First-principles data

Crystal; Symmetry; System; observed; Theory; Remark; Result
Pt2Al3; P-3m1; neutral Al vacancy (6-fold site), 45-atom cell, Al-rich; -; PET-MAD-S 1.6 (machine-learned potential); -; defect formation enthalpy ΔHf 2.3 eV
orthorhombic PtPdSi₂; Pmc2₁, orthorhombic; (010) surface plane, 6.1 Å film; -; revPBE; -; calculated band gap Eg 0.0 eV
cubic MoNiSi; F4̄3m, cubic; neutral Mo-on-Si antisite defect (MoSi), 24-atom cell, from the pure elements; -; MACE-MPA-0 (machine-learned potential); -; defect formation enthalpy ΔHf 2.0 eV
α-cristobalite-like CO₂; P4₁2₁2, tetragonal; -; CO2 (Pa-3): volume = 14.82 Å³/atom (150 K, diffraction); DFT-PBE; -; volume per atom 8 Å³/atom
monoclinic ordered Hf₀.₂₅Zr₀.₇₅S₂; Pm, monoclinic; substitutional Ta impurity at the Zr site (TaZr) (site 1 of 3), 1 in 6; -; DFT-PBE; doubtful: it includes the strain energy of another functional's geometry; substitution energy E_sub 2.3 eV
rhombohedral NaSn₂As₂; R3̄m, rhombohedral; -; volume = 25.55 Å³/atom (diffraction); MACE-MPA-0 (machine-learned potential); -; volume per atom 26 Å³/atom
orthorhombic antiperovskite Ca₃NAs; -; (001) surface plane, 6.6 Å film; -; DFT-PBEsol; -; "mean nearest-neighbour (NN) spacing 2.409 Å; film thickness measured between the outermost atomic centers 5.583 Å; minimum nearest-neighbour distance 2.191 Å"
hexagonal ordered Si₀.₅Ge₀.₅; P6̄m2, hexagonal; substitutional P impurity at the Ge site (PGe), 4.17% P; -; DFT-r2SCAN; -; "cell length a 3.898 Å; lattice parameter c 6.445 Å; ⟨dNN⟩ (dopant site, 4-fold coordination) 2.370 Å; relative change in volume per atom -0.534 %"